We ran RPBE+D3 on Al2NP in P3m1 and found that its minimum optical phonon frequency ω_min at the Γ point (imaginary modes negative) is 143.1 cm-1.
Experiment gives As2Zn3 (Pn-3m) a volume of 19.61 Å³/atom (diffraction). When As2Zn3 in Pn-3m is calculated with r²SCAN, the average volume per atom is 20 Å³/atom.